First-principles data

Within PET-MAD-S 1.6 (machine-learned potential), Sc4InN5 (C2/m) (-1% uniaxial strain along [010]) is found to have a volume of 11.5 Å³/atom.

CaCu2Si2 (I4/mmm) was studied in SevenNet-l3i5 (machine-learned potential), where its volume equals 16.3 Å³/atom. As measured, it has a volume of 16.32 Å³/atom (diffraction).

Within HSE06, cubic cesium germanium bromide is found to have a calculated smallest direct gap of 1.043 eV.

Ge₂ZrSiO₆ (Amm2, No. 38) was studied in PBEsol (remark: doubtful: it includes the strain energy of another functional's geometry), where its formation energy equals -2.19 eV/atom.

Ru₂Rh (C2/c, No. 15) (+2.4% axial strain in the [001] direction) was studied in PW91, where its density of states within about 0.2 eV of the Fermi level equals 0.899 states/eV per atom.

Li₂PdIn (F4̄3m, No. 216) (+1.5% axial strain in the [111] direction) was studied in PET-MAD-S 1.6 (machine-learned potential), where its energy relative to the unstrained cell equals 0.822 meV/atom and its uniaxial stress, positive in tension equals 1.133 GPa.

SnGe2Te3 (I4/mmm) (at 1.5 GPa) was studied in PBEsol, where its change in volume equals -2.739 %.

Within PET-OMAD-S+D3(BJ) (machine-learned potential), ordered ZnS₀.₅Se₀.₅ (P4̄m2, No. 115) is found to have a shear modulus (Hill average) of 30.33 GPa, a Young's modulus (Hill average) of 80.07 GPa, an elastic constant C11 of 124.8 GPa, an elastic constant C12 of 36.01 GPa, an elastic constant C13 of 61.75 GPa and an elastic constant C33 of 97.61 GPa.